{"formula": "Au3GaPd6", "sg": "P2_1/m, no. 11", "xc": "r²SCAN", "formation energy per atom [eV per atom]": -0.3}
{"formula": "InSiS3", "sg": "P-31m", "xc": "r²SCAN", "formation energy per atom [eV per atom]": -0.7}
{"formula": "Hg2SnGeAs4", "sg": "I-4", "xc": "r2SCAN+rVV10", "formation energy per atom [eV per atom]": 0.0}
{"formula": "P2Zr", "sg": "Pnma, no. 62", "xc": "r2SCAN+rVV10", "formation energy per atom [eV per atom]": -1.1}
{"formula": "Ag7Au8CuF32", "sg": "I422, no. 97", "xc": "PBE0", "formation energy per atom [eV per atom]": -1.2}
{"formula": "AlPt2Zr", "sg": "P6_3/mmc, no. 194", "case": "treated as non-magnetic", "xc": "r²SCAN", "formation energy per atom [eV per atom]": -1.2}
{"formula": "PrMo2Si2C", "sg": "P4/mmm", "xc": "r²SCAN", "formation energy per atom [eV per atom]": -0.5}
{"formula": "LiMnNiO4", "sg": "Imma, no. 74", "xc": "HSE", "formation energy per atom [eV per atom]": -1.6}
{"formula": "ZrNiAl-type RuScSi", "xc": "r²SCAN", "formation energy per atom [eV per atom]": -1.0}
{"formula": "B36RhSc8Ti9", "sg": "R-3m, no. 166", "xc": "GGA-PBEsol", "formation energy per atom [eV per atom]": -1.0}
{"formula": "α-Cl5Mo", "xc": "r2SCAN+U+rVV10", "formation energy per atom [eV per atom]": -0.9, "experiment": "formation enthalpy -126 kcal/mol, or -0.9106 eV/atom (298 K)"}
{"formula": "bixbyite In2O3", "sg": "Ia-3", "xc": "r²SCAN", "formation energy per atom [eV per atom]": -1.9, "experiment": "formation enthalpy -926 kJ/mol (C-M2O3 type, 298 K)"}
{"formula": "Hg4MgO5", "sg": "P3m1, no. 156", "xc": "r2SCAN+rVV10", "formation energy per atom [eV per atom]": -0.8}
{"formula": "Au6Si2Y", "sg": "P4/mmm, no. 123", "xc": "r²SCAN", "formation energy per atom [eV per atom]": -0.4}
{"formula": "CdN2Si", "sg": "Pna2_1, no. 33", "xc": "HSE", "formation energy per atom [eV per atom]": -0.6}
{"formula": "calcium ferrite-type NaO4Rh2", "xc": "r²SCAN", "formation energy per atom [eV per atom]": -1.2}
{"formula": "AsCuGa2Te2", "sg": "I-4m2, no. 119", "xc": "HSE06+D3", "formation energy per atom [eV per atom]": -0.4}
{"formula": "Be2Te3Zn", "sg": "Cc, no. 9", "xc": "r²SCAN", "formation energy per atom [eV per atom]": -0.5}
{"formula": "Li2Mg4Zn3", "sg": "P-3m1, no. 164", "xc": "r²SCAN", "formation energy per atom [eV per atom]": -0.1}
{"formula": "ZnAlON", "sg": "Pmc21", "xc": "HSE", "formation energy per atom [eV per atom]": -1.6}
{"formula": "HfN5Zr5", "sg": "C2/m, no. 12", "xc": "r²SCAN", "formation energy per atom [eV per atom]": -1.8}
{"formula": "BaCd4Th", "sg": "P6/mmm, no. 191", "xc": "r²SCAN", "formation energy per atom [eV per atom]": -0.3}
{"formula": "Ag5S4Sb", "sg": "Cmc2_1, no. 36", "xc": "r2SCANh", "formation energy per atom [eV per atom]": -0.2}
{"formula": "hexagonal close-packed Tc", "xc": "r2SCAN+rVV10", "formation energy per atom [eV per atom]": 0.0}
{"formula": "AlCo2Mn", "sg": "P4/mmm, no. 123", "xc": "r²SCAN", "formation energy per atom [eV per atom]": -0.3, "experiment": "AlCo2Mn (alloy, Pm-3m): formation enthalpy -110.4 kJ/mol (298 K, high-temperature direct synthesis calorimetry)"}
{"formula": "Ta2GaC MAX phase", "sg": "P63/mmc", "xc": "GGA-PBEsol", "formation energy per atom [eV per atom]": -0.6}
{"formula": "GeSnTe2", "sg": "Pm, no. 6", "xc": "r²SCAN", "formation energy per atom [eV per atom]": -0.1}
{"formula": "NbRhSi", "sg": "Pnma, no. 62", "xc": "r²SCAN", "formation energy per atom [eV per atom]": -0.9}
{"formula": "C3S2", "sg": "Cmce, no. 64", "xc": "r2SCAN+rVV10", "formation energy per atom [eV per atom]": 0.7}
{"formula": "DySbZr", "sg": "I4/mmm, no. 139", "xc": "r²SCAN", "formation energy per atom [eV per atom]": -0.9}
{"formula": "AlNZr3", "sg": "Pm-3m, no. 221", "xc": "r2SCAN+rVV10", "formation energy per atom [eV per atom]": -1.0}
{"formula": "O13Sc2Te5", "sg": "P-1, no. 2", "xc": "r2SCAN+D4", "formation energy per atom [eV per atom]": -1.8}